DFT results

With PET-MAD-S 1.6 (machine-learned potential), we obtain for AlSb (F-43m) (-2.4% uniaxial strain along [110], other dimensions held) an E(ε) − E(0) of 4.904 meV atom⁻¹ and a σ (uniaxial, tension positive) of -2.263 GPa.
With optB86b-vdW, we obtain for NbTiN2 (P4/mmm, No. 123) (-2.4% biaxial strain in (001), no Poisson relaxation) an average DOS within approximately ±0.2 eV of the Fermi level of 0.444 states/eV per atom, an average v_F of 7.886 10⁵ m/s, an E(ε) − E(0) of 30.94 meV atom⁻¹ and an average in-plane stress (tensile positive) of -21.39 GPa.
Calculations on LuAgS2 (R-3m, No. 166) with PET-MAD-S 1.6 (machine-learned potential) yield a minimum optical phonon frequency ω_min at the Γ point (imaginary modes negative) of 38.46 cm-1.
In experiments on CdSe (P63mc), the band gap is 1.8 eV (0 K). Calculations on hexagonal CdSe with PBE yield a theoretical lowest direct bandgap of 0.510 eV.
With LDA, we obtain for CoFeReTi (P4mm, No. 99) an a-axis length of 2.944 Å, a unit cell dimension c of 5.651 Å, a calculated density of 11.83 g/cm3 and a mean NN distance of 2.448 Å.
With GW (G0W0 from PBE), we obtain for α-AlLiO2 (under uniaxial strain of +0.8% in the [1-100] direction) a theoretical band gap of 8.77 eV.
Calculations on Pt6Ge2Si (P-62m, No. 189) with LDA yield a formation energy per atom of -0.48 eV atom⁻¹.
Calculations on WO3 (P4/nmm, No. 129) (-1% (100) biaxial strain) with PBE+SOC (remark: doubtful: it includes the strain energy of another functional's geometry) yield an E(ε) − E(0) of 6.707 meV atom⁻¹.
With PET-OMat-S (machine-learned potential), we obtain for SiSn (R3m) a mean atomic volume of 27.9 A^3/atom.
With PBEsol, we obtain for Mn2Co3S2 (R-3m, No. 166) (-4.5% biaxial strain in (0001), no Poisson relaxation) a mean NN distance of 2.196 Å, a distance from manganese to the closest atom in its first coordination shell of 2.383 Å and a largest Mn–ligand distance in the first coordination shell of 2.424 Å.
Calculations on AlB3N4 (Pmm2, No. 25) (under an applied pressure of 4 GPa) with PBE+D3(BJ) yield a largest B–ligand distance in the first coordination shell of 1.575 Å and a ΔV/V_0 of -8.986 %.
Calculations on ordered Hf0.5Ti0.5O2 (P2/c, No. 13) with PBEsol yield a theoretical lowest direct bandgap of 3.080 eV.
Calculations on AuInO (Cmme, No. 67) with PBE+D3 (remark: doubtful: it includes the strain energy of another functional's geometry) yield a formation energy per atom of -0.25 eV atom⁻¹.
Calculations on PbSi5Ge4C2 (Cm, No. 8) (+1.5% biaxial strain in (001), no Poisson relaxation) with r²SCAN yield a mean NN distance of 2.156 Å, a distance from lead to the closest atom in its first coordination shell of 2.405 Å and a largest Pb–ligand distance in the first coordination shell of 2.676 Å.
In experiments on unstrained AgCl (Fm-3m), the band gap is 3.0 eV. Calculations on rock-salt AgCl (+1.6% [001] uniaxial strain, lateral dimensions fixed) with B3PW91 yield a theoretical band gap of 2.21 eV.
With PBEsol+D3(BJ), we obtain for In3BP4 (P-43m, No. 215) (remark: without LO-TO splitting) a highest-frequency Γ mode without LO–TO splitting of 580 cm-1.